Computed values

formula, space group, system, method, result, lab value
Ti7Cu3Al4, P4mm, -, PBE, volume 15.4 Å³/atom, -
rutile SnO2, P42/mnm, -1% biaxial strain in the (001) plane, rigid-ion Morse (force field), volume 11.8 Å³/atom, unstrained SnO2 (P42/mnm): volume = 11.92 Å³/atom (diffraction)
SiSe2, I-42d, -, PET-OMat-S (machine-learned potential), bulk modulus 18 GPa, -
CaMgGe, F-43m, -3% biaxial strain in the (111) plane, r2SCAN, "energy relative to the unstrained cell 13.53 meV/atom; mean in-plane stress, positive in tension -2.772 GPa", -
TiSiO4, P6_3mc, -, rSCAN, mean electron effective mass 3.11 m_e, -
Ga2NbSbO8, Cm, on the lattice of Al2NbSbO8, PBEsol, mean electron effective mass 0.47 m_e, -
Pt6GaPb, P4/mmm, "+1.5% biaxial strain in the (100) plane, other dimensions held", WC, density of states within about 0.2 eV of the Fermi level 0.530 states/eV per atom, -
delafossite PtCoO2, -, +2% uniaxial strain along [0001], PBE, mean Fermi velocity 5.543 10⁵ m/s, -